First-principles data

With DFT (PBEsol), we obtain for Nb5CN4 (R-3m) (at 9 GPa) a volume of 10.3 Å³/atom.
With DFT (PBE), we obtain for ordered Zr0.5Ti0.5Si (Pmc21) a volume of 16.4 Å³/atom.
Calculations on hexagonal-diamond Ge (ε_[11-20] = -1.5%, uniaxial) with DFT (PBEsol) yield an energy relative to the unstrained cell of 2.225 meV/atom and a uniaxial stress, positive in tension of -1.953 GPa.
With DFT (PBEsol), we obtain for MgIr2O4 (Fd-3m) (remark: without LO-TO splitting) a highest zone-center phonon frequency of 570 cm-1.
With PET-OMat-S (machine-learned potential), we obtain for Pt3NiSi4 (Pm) (+2% biaxial strain in the (001) plane) an energy relative to the unstrained cell of 8.845 meV/atom and a mean in-plane stress, positive in tension of 4.671 GPa.
Calculations on ordered CdS0.5Se0.5 (P-4m2) (ε_[100] = -2%, uniaxial) with PBEsol+D3 yield an energy relative to the unstrained cell of 1.522 meV/atom and a uniaxial stress, positive in tension of -0.938 GPa.
With rVV10, we obtain for rock salt InN a shear modulus (Hill average) of 91.78 GPa, a Young's modulus (Hill average) of 228.9 GPa, an elastic constant C11 of 239.2 GPa, an elastic constant C12 of 106.4 GPa, an elastic constant C44 of 114.0 GPa and a Poisson's ratio (Hill average) of 0.247.
Calculations on beta-Ge3N4 (+0.5% isotropic strain within the (0001) plane) with DFT (PBEsol) yield a volume of 12.6 Å³/atom.
When unstrained Al2Cu (I4/mcm) is measured, the volume is 14.96 Å³/atom (diffraction). With EAM (force field), we obtain for fluorite-type Al2Cu (-3% isotropic strain within the (001) plane) a volume of 14.7 Å³/atom.
Calculations on AlGa3N2P2 (P3m1) with DFT (PBEsol) yield a theoretical band gap of 0.00 eV.
With SevenNet-0 (machine-learned potential), we obtain for ordered Cd0.25Zn0.75O (Cm) (remark: without LO-TO splitting) a highest zone-center phonon frequency of 509 cm-1.
Calculations on ordered Ge0.25Si0.75 (Cm) (-1% isotropic strain within the (001) plane) with DFT (PBEsol) yield a lattice constant a of 19.98 Å, a lattice constant b of 3.851 Å, a lattice constant c of 6.748 Å, a density of 3.186 g/cm³, a mean distance to the nearest neighbour of 2.353 Å and a shortest distance from Si to its first shell of neighbours of 2.337 Å.